WSSe [Cm], +0.8% isotropic strain within the (100) plane | GFN1-xTB (tight binding) | calculated VBM–CBM gap 1.40 eV; vs experiment: WSSe (P3m1): optical gap 1.89 eV (film, 1 layer, 4 K, reflectance contrast and photoluminescence)